Computed values

Crystal, Symmetry, Theory, Result, measured
rhombohedral Ni2LaLi4N3, R-3m, DFT-r2SCAN, enthalpy of formation -0.6 eV/atom, -
fluorite calcium fluoride, -, DD-r2SCANH, difference between the lowest direct and fundamental band gaps (E_dir − Eg) in DD-r2SCANH 0.28 eV, -
trigonal Ge (germanium), P3m1, DFT-r2SCAN, mean atomic volume 23 Å³ per atom, "Ge (Fd-3m): volume 22.63 Å³/atom (298 K, diffraction)"
orthorhombic AuTiB, Cmcm, DFT-r2SCAN, total magnetic moment per atom 0.0 μB/atom, -
Yb7As3, P63mc, DFT-r2SCAN, mean atomic volume 27 Å³ per atom, -
tetragonal Mn4O5, I4/m, DFT-r2SCAN, mass density 4.60 g/cm³; formation energy ΔEcp relative to the most competing phases 87 meV atom⁻¹; cohesive energy (E_coh) 4.97 eV/atom; electronic density of states at the Fermi level N(EF) 0.38 per eV per atom, -
tetragonal Mg2BaAs2, I4/mmm, DFT-PBE, mass density 4.27 g/cm³; formation energy ΔEcp relative to the most competing phases 34 meV atom⁻¹; cohesive energy (E_coh) 3.09 eV/atom, -
orthorhombic IrO2F2, Fdd2, DFT-r2SCAN, enthalpy of formation -1.1 eV/atom, -